{"formula": "PtSSe", "case": "sheet, lattice fixed to that of SnSSe", "xc": "HSE06@PBE", "computed electronic band gap [eV]": 1.92}
{"formula": "SnGe₂Se₃", "sg": "Cm, No. 8", "xc": "DFT (PBE)", "E_form [eV per atom]": -0.29}
{"formula": "Mn3Ni5", "sg": "Im-3m", "xc": "MEAM (force field)", "average volume per atom [A^3/atom]": 11.5}
{"formula": "Ga₃In₅", "sg": "C2/m, No. 12", "xc": "SevenNet-0 (machine-learned potential)", "remark": "doubtful", "bulk elastic modulus [GPa]": 34}
{"formula": "Co₃Fe₅", "sg": "Cmmm, No. 65", "xc": "DFT (PBEsol)", "net magnetization [Bohr magnetons per atom]": 2.29}
{"formula": "ZrTiSe4", "sg": "P-3m1", "xc": "DFT-LDA", "average DOS within approximately ±0.2 eV of the Fermi level [states/eV per atom]": 0.244, "G_VRH [GPa]": 30.84, "E_Hill [GPa]": 75.52, "elastic stiffness coefficient c11 [GPa]": 119.1, "elastic stiffness coefficient c12 [GPa]": 25.84, "elastic stiffness coefficient c13 [GPa]": 17.56}
{"formula": "B₂AsSb", "sg": "R3m, No. 160", "xc": "HSEsol", "computed electronic band gap [eV]": 1.24}
{"formula": "NaCl-type SrSe", "measured": "smallest direct gap 4.47 eV (NaCl structure, 2 K, at X)", "xc": "RPBE", "computed minimum direct energy gap [eV]": 3.003}
{"formula": "Al₂BiTiO₆", "sg": "R3, No. 146", "xc": "HSEsol", "largest atomic spin magnetic moment [μB]": 0.896}
{"formula": "Li4Co3Sn5O16", "sg": "Cm", "xc": "PBE+U", "average volume per atom [A^3/atom]": 11.5}
{"formula": "AlGa₃N₄", "sg": "P3m1, No. 156", "measured": "Al0.25Ga0.75N (alloy, amorphous): optical gap 4.1 eV (film, from transmission cutoff near 300 nm, UV-visible transmission)", "xc": "GW (G₀W₀@PBE)", "computed electronic band gap [eV]": 3.36}
{"formula": "NbAlBa₂O₆", "sg": "P4/mmm, No. 123", "xc": "PET-OMat-S (machine-learned potential)", "G_VRH [GPa]": 100.1, "E_Hill [GPa]": 245.9, "elastic stiffness coefficient c11 [GPa]": 280.5, "elastic stiffness coefficient c12 [GPa]": 89.42, "elastic stiffness coefficient c13 [GPa]": 99.80, "elastic stiffness coefficient c33 [GPa]": 221.7}
{"formula": "Ga₂B₃P₅", "sg": "Imm2, No. 44", "xc": "DFT (PBEsol)", "computed electronic band gap [eV]": 0.28}
{"formula": "α-Co", "sg": "P6₃/mmc, No. 194", "measured": "ordered moment 1.71 μB (powder, for Co)", "xc": "DFT (PBE)", "mean magnitude of the group velocity on the Fermi surface [10⁵ m/s]": 3.703, "largest atomic spin magnetic moment [μB]": 1.625}
{"formula": "Pb₈SSe₄Te₃", "sg": "Pm, No. 6", "xc": "r2SCAN+rVV10", "computed minimum direct energy gap [eV]": 0.561}
{"formula": "GaP", "sg": "Fm-3m, No. 225", "case": "lattice fixed to that of InP", "measured": "unstrained GaP (F-43m): highest zone-centre phonon 366 cm⁻¹ (300 K, infrared reflectivity)", "xc": "GFN1-xTB (tight binding)", "remark": "without LO-TO splitting", "highest-frequency Γ mode without LO–TO splitting [1/cm]": 85}